r2SCAN run on Cu3Pt3S8 [R-3m] finished: magnetic moment per atom = 0.00 μ_B/atom
r2SCAN run on palladium zirconium fluoride PdZrF₆ [No. 148] finished: magnetic moment per atom = 0.00 μ_B/atom
r2SCAN+U run on Fe₅SiO₈ [No. 160] finished: magnetic moment per atom = 0.86 μ_B/atom
r2SCAN run on Ti8C3N4 [I4/mmm] finished: magnetic moment per atom = 0.00 μ_B/atom
r2SCAN run on BaAl2Ti2O8 [P-3] finished: magnetic moment per atom = 0.00 μ_B/atom
r2SCAN+rVV10 run on MgCdGe₂P₄ [No. 82] finished: magnetic moment per atom = 0.00 μ_B/atom
r2SCAN run on titanium vanadium carbide TiV₂C [No. 63] finished: magnetic moment per atom = 0.00 μ_B/atom
r2SCAN run on Ho₄RhTl intermetallic [No. 216] (remark: 4f moments left out) finished: magnetic moment per atom = 0.00 μ_B/atom
r2SCAN run on hexagonal Pd₂Ge [No. 189] finished: magnetic moment per atom = 0.00 μ_B/atom
r2SCAN+rVV10 run on terbium cobalt telluride Tb₆CoTe₂ [No. 26] (remark: 4f moments left out) finished: magnetic moment per atom = 0.00 μ_B/atom
r2SCAN+U run on copper titanate [No. 2] finished: magnetic moment per atom = 0.00 μ_B/atom
r2SCAN+rVV10 run on dibarium nitride [No. 166] finished: magnetic moment per atom = 0.00 μ_B/atom
r2SCAN+rVV10 run on yttrium copper telluride Y₅CuTe₄ [No. 12] finished: magnetic moment per atom = 0.00 μ_B/atom
r2SCAN run on zirconium aluminum oxide Zr₆AlO [No. 148] finished: magnetic moment per atom = 0.00 μ_B/atom
r2SCAN run on VNiSi [Pnma] finished: magnetic moment per atom = 0.00 μ_B/atom
r2SCAN+U run on normal spinel magnesium indium oxide finished: magnetic moment per atom = 0.00 μ_B/atom
r2SCAN+rVV10 run on rubidium lithium manganese telluride RbLiMnTe₂ [No. 119] finished: magnetic moment per atom = 0.00 μ_B/atom
r2SCAN+rVV10 run on BaCu2GeS4 [P3121] finished: magnetic moment per atom = 0.00 μ_B/atom
r2SCAN+D4 run on CdS₂O₃·2H₂O [No. 14] finished: magnetic moment per atom = 0.00 μ_B/atom
r2SCAN+rVV10 run on 3R-NbSe2 [R3m] (remark: the magnetic order is undecided) finished: magnetic moment per atom = 0.30 μ_B/atom
r2SCAN+U run on MgV2(AsO4)2F2 [P1] finished: magnetic moment per atom = 0.00 μ_B/atom
r2SCAN run on Ca₂NiPd₂ intermetallic [No. 64] finished: magnetic moment per atom = 0.00 μ_B/atom
r2SCAN+rVV10 run on rubidium tin antimonide RbSn₂Sb₂ [No. 12] finished: magnetic moment per atom = 0.00 μ_B/atom
r2SCAN run on lithium iron silicate [No. 31] finished: magnetic moment per atom = 0.00 μ_B/atom
r2SCAN+rVV10 run on antifluorite rubidium oxide finished: magnetic moment per atom = 0.00 μ_B/atom
r2SCAN+rVV10 run on sodium trihydrogen selenite [No. 14] finished: magnetic moment per atom = 0.00 μ_B/atom
r2SCAN run on copper arsenide Cu₈As [No. 139] finished: magnetic moment per atom = 0.00 μ_B/atom
r2SCAN run on Ti₄In₃ intermetallic [No. 176] finished: magnetic moment per atom = 0.00 μ_B/atom
r2SCAN run on Heusler Pd₂MnSn finished: magnetic moment per atom = 1.09 μ_B/atom [observed: saturation moment per atom 1.058 μB (saturation magnetisation)]
r2SCAN run on cerium monosilicide [No. 62] (remark: the magnetic order is undecided) finished: magnetic moment per atom = 0.73 μ_B/atom [observed: saturation moment per atom 0.875 μB (orthorhombic FeB-type, single crystal)]
r2SCAN run on Li₂Er₂B₂SeO₁₀ [No. 14] (remark: 4f moments left out) finished: magnetic moment per atom = 0.00 μ_B/atom
r2SCAN+rVV10 run on LiSnS2 [R-3m] finished: magnetic moment per atom = 0.00 μ_B/atom